| Crystal | Space group | Functional | Remark | Mean atomic volume [Å^3/atom] | expt. |
|---|---|---|---|---|---|
| NbTaK2O6 | Fm-3m | PET-MAD-S 1.6 (machine-learned potential) | - | 13 | - |
| rutile TiO2 | - | PET-MAD-S 1.6+D3(BJ) (machine-learned potential) | - | 10 | volume = 10.40 Å³/atom (diffraction) |
| InPtLa | P-62m | r2SCAN meta-GGA | - | 24 | - |
| Cd3MgS2Te2 | R3m | PET-OMAD-S (machine-learned potential) | - | 29 | - |
| VSiC2 | P3m1 | DFT (PBEsol) | - | 11 | - |
| HgTe | F-43m | Stillinger-Weber (force field) | - | 34 | volume = 33.50 Å³/atom (diffraction) |
| 2H-WTe2 | P63/mmc | optB86b-vdW | - | 25 | - |
| Zn7CdS2Se2Te4 | Pm | DFT (PBEsol) | - | 25 | - |
| FeCoNi | I4mm | SevenNet-0 (machine-learned potential) | doubtful: it relaxed to a cell whose proportions differ from the given one's by over 8% | 11 | - |
| FeNbSe4 | Cm | PBE+D3(BJ) | - | 20 | - |
| NbTaPdS6 | Cm | PBE+D3(BJ) | - | 19 | - |
| ordered MoS0.5Se1.5 | Pmn2_1 | PET-OMAD-S+D3(BJ) (machine-learned potential) | - | 18 | - |
| quartz-type GeO2 | - | r2SCAN meta-GGA | - | 14 | volume = 13.54 Å³/atom (298 K, diffraction) |
| rock-salt NbC | Fm-3m | DFT (PBE) | - | 11 | volume = 11.16 Å³/atom (diffraction) |
| Zr4S5O3 | Pm | r²SCAN+D3(BJ)-ATM | - | 19 | - |
| rock-salt PbTe | Fm-3m | DFT (PBEsol) | - | 33 | volume = 29.18 Å³/atom (diffraction) |
| ordered Sn0.5Si0.5C | P-4m2 | MS2 | - | 13 | - |
| ordered Mg0.25Cd0.75O | Cmc2_1 | r2SCAN meta-GGA | - | 15 | - |
| ordered Ta0.5Nb0.5N | Pmc2_1 | PET-OMat-S (machine-learned potential) | - | 13 | - |
| Ir3Ce | R-3m | PET-OMat-S (machine-learned potential) | - | 18 | volume = 17.65 Å³/atom (diffraction) |
| ordered KBr0.5I0.5 | P4/mmm | DFT (PBE) | - | 37 | - |
| wurtzite GaN | P6_3mc | Stillinger-Weber (force field) | - | 11 | volume = 11.52 Å³/atom (diffraction) |
| Al4CuRu | P4/mmm | DFT (PBEsol) | - | 16 | - |
| stishovite (SiO2) | P4_2/mnm | DFT (PBEsol) | - | 8 | volume = 7.77 Å³/atom (300 K, diffraction) |